[PBE0] Cs (Im-3m): atomic volume = 122.1 Å³/atom [observed: volume = 110.45 Å³/atom (5 K, diffraction)]
[DFT (r2SCAN)] pyrite-type NiS2 (Pa-3) (remark: in its own antiferromagnetic order): net spin moment = 0.00 Bohr magnetons per atom
[HSEsol] Bi₆Cu₃S₁₀I (Pnma, no. 62): computed band gap = 1.37 eV
[G0W0 from r2SCAN, plus r2SCAN's shift by spin-orbit coupling] Cs₂MgSn₃Se₈ (P2₁2₁2₁, no. 19), r2SCAN+rVV10 optimized structure: computed band gap = 2.62 eV [observed: band gap = 1.92 eV (orthorhombic)]
[LAK] magnesite (magnesium carbonate): B0 = 122 GPa [observed: bulk modulus = 103 GPa (magnesite)]
[revTPSS] Sr2CdGe2OS6 (P-421m): atomic volume = 24.4 Å³/atom
[rev-vdW-DF2] corundum-type Ti2O3 (R-3c): c33 = 315 GPa, c44 = 96.3 GPa, c66 = 87.6 GPa
[PET-OMAD, harmonic, on a structure that the potential relaxed and DFT didn't] xenotime YPO4 (I41/amd) (remark: without LO-TO splitting): ω_max(Γ) = 1028 cm^-1 [observed: highest zone-centre phonon = 1056 cm⁻¹ (295 K, micro-Raman)]
[optB88-vdW] CaB3O3(OH)5·4H2O (P21/c) (remark: it relaxed far from the starting structure): computed smallest direct gap = 5.15 eV
[r2SCAN+D3] Sn2P2S6 (Pc): computed smallest direct gap = 2.30 eV
[HSE06+D3] Cr2SiO4 (Fddd) (remark: D3 may have made this false): computed band gap = 3.94 eV
[r2SCAN+D3] rutile ruthenia: unit-cell edge length a = 4.486 Å, cell parameter along the c axis = 3.106 Å [observed: a = 4.51, c = 3.11 Å (tetragonal)]
[DFT (PBE)] cubic Laves phase CaAl₂: unit-cell edge length a = 8.005 Å [observed: a = 8.04 Å (C15 (Cu2Mg type), diffraction)]
[r2SCAN+rVV10] phase II caesium nitrate: unit-cell edge length a = 10.722 Å, cell parameter along the c axis = 7.597 Å [observed: a = 10.902, c = 7.74 Å (diffraction)]
[HSEsol] KInS₂ (C2/c, no. 15): computed smallest direct gap = 3.21 eV
[PBE+D3] B2 ScPd: enthalpy of formation = -0.91 eV/atom [observed: formation enthalpy = -178 kJ/mol (give or take 0.023, by direct synthesis calorimetry)]